CaAl2Si2-type BaMg2As2, (11-20) facet, 13.4 Å film / DFT-HSE06 / electron affinity 2.47 eV
CuGa2AsTe2 (I-4m2), (100) facet, 10.4 Å film / DFT-PBEsol / specific surface energy 0.53 J m-2
Ba2NiSbO6 (I4/mmm), Rb-on-Ba substitution, 1 in 6 / DFT-r2SCAN / length of lattice vector a 5.648 Å / lattice parameter c 8.003 Å / average nearest-neighbor distance at the 12-coordinate dopant site 2.864 Å / change in cell volume per atom -1.067 %
RbCrI3 (C2/m), (100) facet, 13.6 Å film / DFT-r2SCAN (remark: doubtful: the cell's symmetry or starting geometry may have kept it from a lower structure) / nearest-neighbor distance averaged over all atoms 3.037 Å / slab thickness between the outermost nuclei 11.11 Å / minimum interatomic distance 2.769 Å
Fe3PtNi4 (Pmmm) / DFT-PBEsol / electronic DOS in a window of about ±0.4 eV centered on the Fermi energy 0.938 states/eV per atom / spin polarization near EF -47.53 % / maximum spin magnetic moment on a single atom 2.892 Bohr magnetons
Na5H4F (C2/m) / DFT-HSE06 / length of lattice vector a 11.18 Å / lattice constant b 3.370 Å / lattice parameter c 8.257 Å / ρ_calc 1.694 g/cc / nearest-neighbor distance averaged over all atoms 2.365 Å / angle β between the conventional lattice vectors a and c 119.6 deg
LiAuS2 (C2/m), (100) surface, 10.1 Å film / MS0 / electron affinity 5.15 eV
Sc6InN7 (I4/mmm) / BEEF-vdW / theoretical largest gap near EF 0.230 eV / theoretical energy separation between the highest filled and lowest empty states 0.230 eV
CoPtCu2 (P4mm) / EAM (force field) / lowest optical phonon frequency at Γ (imaginary shown as negative) 100.5 cm^-1
hexagonal LiO / DFT-PBEsol / length of lattice vector a 3.123 Å / lattice parameter c 7.564 Å [observed: a = 3.164, c = 7.724 Å (diffraction)]
NiAu, (001) film, about 14 Å thick, with Cu for the outermost Au / DFT-r2SCAN (remark: doubtful) / WF 4.28 eV
TiNiSi (P-62m), Ga-on-Si substitution (next to 3 Ni and 6 Ti), 1 in 9 / BEEF-vdW / electronic DOS in a window of about ±0.4 eV centered on the Fermi energy 0.735 states/eV per atom
Zn3S2Se (P31m), (10-10) facet, 11.5 Å film / DFT-PBEsol / electron affinity 3.68 eV
ScZr7 (Immm), (100) facet, 7.8 Å film / HISS (remark: doubtful: it includes the strain energy of another functional's geometry) / specific surface energy 2.01 J m-2
Ca2CuF8 (C2/m), (100) facet, 8.9 Å film / DFT-r2SCAN / maximum spin magnetic moment on a single atom 0.591 Bohr magnetons
ZrCoSi3 (Cmmm), neutral Si-site vacancy (site 3 of 3), 50-atom cell, from the pure elements / DFT (LDA) (remark: doubtful: it includes the strain energy of another functional's geometry) / energy of formation 2.84 eV
Se8TeO3 (C2) / rev-vdW-DF2 / atomic volume 23.1 A^3/atom
Hf2ZrCo9 (C2/m), neutral Co vacancy (site 3 of 3), 36-atom cell, from the pure elements / DFT-PBEsol / energy of formation 1.97 eV
Tl2ZrBr6 (R-3), In-on-Tl substitution, 1 in 8 / r2SCAN+rVV10 / theoretical largest gap near EF 2.564 eV / theoretical energy separation between the highest filled and lowest empty states 2.564 eV
Pd4CuIn (C2/m), Pt-on-Pd substitution (next to 2 Cu, 3 In and 7 Pd), 1 in 24 / DFT-PBEsol / electronic DOS in a window of about ±0.4 eV centered on the Fermi energy 0.606 states/eV per atom
TiMo3STe7 (Pm), neutral Te-site vacancy (site 7 of 7), 24-atom cell, from the pure elements / DFT-r2SCAN (remark: doubtful: it includes the strain energy of another functional's geometry) / energy of formation 2.79 eV
Hf3CuC (Cmcm) / DFT-PBEsol (remark: without LO-TO splitting) / maximum zone-center phonon frequency (no LO-TO splitting) 592 cm^-1
LaAuInGa2 (Imm2) / DFT-r2SCAN / heat of formation -0.69 eV per atom
W3Mo5 (Im-3m), neutral Mo-site vacancy (next to 2 Mo and 6 W), 32-atom cell / DFT-r2SCAN / mean outward displacement of first-shell atoms from the defect site -0.018 Å / maximum displacement of a host atom from its unrelaxed position 0.028 Å